Simulation summary

* Ga2Al4O9 (C2/c), temperature: 300, bands: hse06, carriers: holes, doping: 19: strained cells' levels (r2SCAN, without spin-orbit coupling) DP constant for holes 1.8 eV
* Zn(IO3)2 (#4): r2SCAN density 5.15 g/cm3, decomposition energy (negative if stable) -88 meV per atom, atomisation energy per atom 2.96 eV per atom [measured: Zn(IO3)2 (phase not stated): density 5.063 g/cm³ (278 K)]
* LiScSe2 (Fd-3m): r2SCAN+rVV10 density 4.30 g/cm3, decomposition energy (negative if stable) -69 meV per atom, atomisation energy per atom 4.65 eV per atom
* clinopyroxene MgGeO3 (#15): r2SCAN atomic volume 10.9 Å³ per atom [measured: volume 10.88 Å³/atom (293 K, diffraction)]
* SrAu2Si2 (I4/mmm): PBEsol enthalpy of formation -0.47 eV per atom
* BiFeO3 (R3c): LDA atomic volume 11.6 Å³ per atom [measured: volume 12.36 Å³/atom (296 K, diffraction)]
* Hg6(B3O6)(BO3) (#146): r2SCAN decomposition energy (negative if stable) 29 meV per atom
* scheelite-type LiScF4: r2SCAN magnetic moment 0.00 μB per atom
* Cd2P3I (#15): HSE06 theoretical direct band gap 2.32 eV, density 5.08 g/cm3, decomposition energy (negative if stable) 21 meV per atom [measured: Cd2P3I (Cc): band gap 1.83 eV]
* Pd2SbTe (P-6m2): r2SCAN density 9.03 g/cm3, decomposition energy (negative if stable) 7 meV per atom, atomisation energy per atom 3.65 eV per atom, DOS at EF 0.49 per eV per atom
* WOBr3 (#12), treated as non-magnetic: r2SCAN enthalpy of formation -1.09 eV per atom [measured: WOBr3 (phase not stated): formation enthalpy -527 kJ/mol (single crystal)]
* Na2MgNiAs2 (#129): r2SCAN enthalpy of formation -0.59 eV per atom